Simulation summary

| Crystal | Symmetry | System | Theory | Cell volume per atom [Å^3/atom] | lab value |
|---|---|---|---|---|---|
| ZnSnO2 | I-42d, No. 122 | - | r2SCAN | 15.3 | - |
| AlScN2 | P4/nmm, No. 129 | - | PET-OMat-S (machine-learned potential) | 10.2 | - |
| rocksalt calcium sulphide | Fm-3m, No. 225 | biaxially strained by -0.75% in the (001) plane | LDA | 21.2 | unstrained CaS (Fm-3m): volume 23.03 Å³/atom (diffraction) |
| Ca2AsI | R-3m, No. 166 | - | PBEsol | 29.9 | volume 31.10 Å³/atom (diffraction) |